Mo4S2Se3Te3 (space group P3m1) by LDA -> V/N 20.7 Å³ per atom
monoclinic ZnSb4 (space group P21/c, No. 14), constrained to the CdSb4 lattice by PBE (remark: doubtful) -> density of states N(E) averaged over approximately E_F ± 0.2 eV 0.071 states/eV per atom
Pt2S2SeTe (space group P3m1) by rVV10 -> formation enthalpy 0.04 eV atom⁻¹
titanium nitride, (001) in-plane biaxial strain of +1.5%, no out-of-plane cell relaxation by GFN1-xTB (tight binding) -> E(ε) − E(0) 7.666 meV atom⁻¹, average of the two in-plane principal stresses (tension taken as positive) 7.444 GPa
tetragonal lead scandium niobate (space group P4/mmm, No. 123) by PBE -> computed VBM–CBM gap 1.50 eV; vs measured: Pb2ScNbO6 (alloy, Pm-3m): band gap = 3.2 eV (optical absorption edge)
monoclinic Sn2GeSe6 (space group C2/m, No. 12), ε_biax = -2.4% in the (001) plane by CHGNet 0.3.0+D3(BJ) (machine-learned potential) -> E(ε) − E(0) 2.783 meV atom⁻¹, average of the two in-plane principal stresses (tension taken as positive) -0.659 GPa
Cu2GaAlO4 (space group P-3m1) by LDA -> formation enthalpy -1.93 eV atom⁻¹
orthorhombic yttrium orthoaluminate (space group Imma, No. 74), under 9 GPa by PBE0@PBE -> computed VBM–CBM gap 7.07 eV